Calculated properties

crystal	symmetry	case	measured	theory	remark	magnetic moment per atom [μ_B/atom]
monoclinic Mn₃CoFe₂	P2/m	-1.5% isotropic strain within the (010) plane	-	PBEsol+SOC	-	0.0
cubic NiUBa₂O₆	Fm3̄m	-	-	TASK	-	0.2
tetragonal UAsTe	P4/nmm	+4.5% biaxial strain in (001), no Poisson relaxation	unstrained UAsTe (I4/mmm): saturation moment per atom = 0.43 μB (magnetization)	GGA-PBEsol	-	0.8
cubic PtMnFe₂	Fm3̄m	-	-	PBEsol+SOC	-	2.3
Fe2Ni3Ge	P-3m1	-	-	GGA-PBEsol	-	1.0
rhombohedral Bi₂FeSrO₆	R3	up-up-down spin configuration	-	MS-B86bl	-	0.1
Bi2RuAlO6	R-3	+0.5% biaxial strain in the (0001) plane	-	GGA-PBEsol	-	0.1
IrCuO4	Cmmm	-	-	DFT-LDA	-	0.0
SmIr3B	Pm-3m	-1.5% biaxial strain in the (001) plane	-	TM	-	1.0
orthorhombic FeSr₂O₃H	Immm	-	-	HSE12s	-	0.7
Ti2MnF9	P-3m1	-	-	TM	-	0.5
EuCo4P3	P4/mmm	-	-	PBEsol+SOC	-	0.9
cubic perovskite NiTlF₃	-	-1% isotropic strain within the (110) plane	unstrained NiTlF3 (6H, P63/mmc): saturation moment per atom = 0.084 μB (77 K)	r²SCAN+rVV10	-	0.0
beta-manganese dioxide	-	+1.5% isotropic strain within the (001) plane	-	HSE06 hybrid DFT	-	0.0
tetragonal Cd₂CuV	P4/mmm	-	-	r2SCAN meta-GGA	not the ground state	0.7
orthorhombic FeVAs₂	Pmc2₁	up-down-up-down spin configuration	-	DFT-LDA	-	0.0
orthorhombic CuLiCl₃	Cmc2₁	-	-	rev-vdW-DF2	-	0.2
trigonal Pb₂VTiS₈	P3̄m1	-	-	MS0	-	0.1
tetragonal CrCs₂ClBr₅	I4mm	+2.4% biaxial strain in (001), no Poisson relaxation	-	SOGGA	-	0.2
monoclinic CuFeCa₂O₄	C2/m	at p = 4.5 GPa	-	r²SCAN+rVV10	-	0.0
tetragonal FeMnYGe₂	I4̄m2	+1.5% biaxial strain in (001), no Poisson relaxation	-	r2SCAN meta-GGA	-	1.2
Sc2IrRuCo4C2	I4/mmm	-	-	r2SCAN meta-GGA	-	0.4
monoclinic CrCu₂Ag₂Te₄	C2/m	-	-	GGA-PBEsol	-	0.3
cubic Cr₅CuSe₈	F4̄3m	-1.2% isotropic strain within the (001) plane	-	r²SCAN-L	-	1.1
tetragonal Al₃NiCo₄	P4mm	+1.12% [001]/[100] shear strain	-	r2SCAN meta-GGA	-	0.7
rhombohedral PbVO₂	R3̄m	-	-	GGA-PBEsol	-	0.4
Ba2MnVO6	Fm-3m	at 10 GPa	-	PBEsol+SOC	-	0.2
hexagonal CoTiGe	P6̄2m	-	-	GGA-PBEsol	-	0.0
Mn3Co2PtNi2	Fmm2	+2.4% biaxial strain in the (001) plane, other dimensions held	-	r2SCAN meta-GGA	doubtful: it relaxed to a cell whose proportions differ from the given one's by over 8%	0.0
trigonal PbFeTeO₆	P3̄1m	-	-	GGA-PBEsol	-	0.2
trigonal NiPb₂F₆	P3̄m1	-	-	rSCAN	-	0.2
cubic Fe₃Ge	Pm3̄n	-	Fe3Ge (P63/mmc): net moment = 1.64 μB/atom (give or take 0.09, at 5 K, by vibrating-sample magnetometry, on a polycrystal)	r²SCAN+SOC	-	2.0